Simulation summary

Crystal  Symmetry  System  Method  Remark  Result  expt.
(100) tetragonal BaPt2As2 surface  I4/mmm, No. 139  8.9 Å film  vdW-DF3-opt2  doubtful  N(E) within ~0.2 eV of E_F 0.336 states/eV per atom  -
orthorhombic MgVO3  Cmcm, No. 63  -  WC  -  largest atomic spin magnetic moment 0.975 μB  -
ZrPdGe  Pnma  (001) surface, 15.4 Å film  HSE06  doubtful: it includes the strain energy of another functional's geometry  surface formation energy 2.31 J m⁻²  -
TiTa3  P4/mmm  -  BEEF-vdW  -  N(E) within ~0.4 eV of E_F 1.536 states/eV per atom  -
TiSnPtS6  R3  sheet, 2 layers  r2SCAN+rVV10  doubtful: the cells may differ in a second way, such as a distortion that only some of them made, so their differences needn't come from the stated change  ionization energy 6.82 eV  -
trigonal Cd6Zn2S2AsSe5  P3m1, No. 156  far pair  GAM  doubtful: the moment doesn't fit the electron count, so bands are partly filled on this k-mesh  total magnetization of the cell 1.557 μB; largest atomic spin magnetic moment 0.206 μB  -
tetragonal AmOCl (americium oxychloride)  P4/nmm, No. 129  -  r²SCAN  -  net magnetic moment μ 2.00 Bohr magnetons per atom  -
GdScCu8Ga2  P-4m2  -  r²SCAN  -  N(E) within ~0.4 eV of E_F 0.211 states/eV per atom; spin polarisation near the Fermi level -4.24 %; largest atomic spin magnetic moment 6.813 μB  -
monoclinic Ge2SSe  P21/c, No. 14  2D form, 1 layer  rev-vdW-DF2  -  ionization energy 4.88 eV  Ge2SSe (alloy, Pnma): ionisation energy 5.6 eV (XPS)
monoclinic Ba5TaN4F2  Cm, No. 8  -  vdW-DF2  -  N(E) within ~0.4 eV of E_F 0.232 states/eV per atom  -
D03 triiron aluminide  -  -  PBEsol  -  unit-cell parameter a 5.660 Å  a = 5.79 Å (cF16)
hexagonal Ti2TaB6  P6/mmm, No. 191  phosphorus substitutional on boron, 1 in 18  r²SCAN  -  ΔE_sub 3.42 eV  -
monoclinic Mo4Se3Te5  Pm, No. 6  antimony substitutional on selenium (site 1 of 3), 1 in 6  vdW-DF-C09  doubtful: it includes the strain energy of another functional's geometry  ΔE_sub 1.71 eV  -
ZrCoZn4  Pmma  neutral Zn vacancy (next to 2 Co), 24-atom cell, from the pure elements  PET-OMat-S (machine-learned potential)  -  ΔE_f 1.00 eV  -
Ni3Cu7  C2/m  (100) surface, 12.4 Å film  HSE06  -  theoretical band gap 0.00 eV  -
ScCoP  Pnma  neutral H interstitial, 24-atom cell  PBEsol  -  N(E) within ~0.4 eV of E_F 0.639 states/eV per atom  -
CsBeCl3  C2/m  (110) surface, 14.0 Å film  PBEsol  -  E_vac − E_CBM 1.08 eV  -
trigonal Ca3Pd2Ga3Ge  P31m, No. 157  neutral germanium-on-gallium antisite defect, 27-atom cell, from the pure elements  MACE-MPA-0 (machine-learned potential)  -  ΔE_f 0.16 eV  -
orthorhombic CoNi3In12  Amm2, No. 38  -  PET-OMat-S (machine-learned potential)  -  formation energy per atom -0.05 eV per atom  -
(001) monoclinic PdAu2Cu2Zn2 surface  C2/m, No. 12  6.3 Å film  r2SCAN+SOC  -  N(E) within ~0.2 eV of E_F 0.346 states/eV per atom  -
(11-20) rhombohedral Sc4PdZnGa2 surface  R-3m, No. 166  11.7 Å film  r2SCAN+D3(BJ)-ATM  -  surface formation energy 1.52 J m⁻²  -
(010) orthorhombic PdCu5Zn6 surface  Cmmm, No. 65  5.7 Å film  r2SCAN+D3(BJ)  -  surface formation energy 1.87 J m⁻²  -
hexagonal V4GeSiN2  P-6m2, No. 187  -  HSE12s  -  N(E) within ~0.2 eV of E_F 0.690 states/eV per atom  -
Nb3Au2  I4/mmm  Mo substituting for Au, 1 in 10  r²SCAN  -  ΔE_sub 1.47 eV  -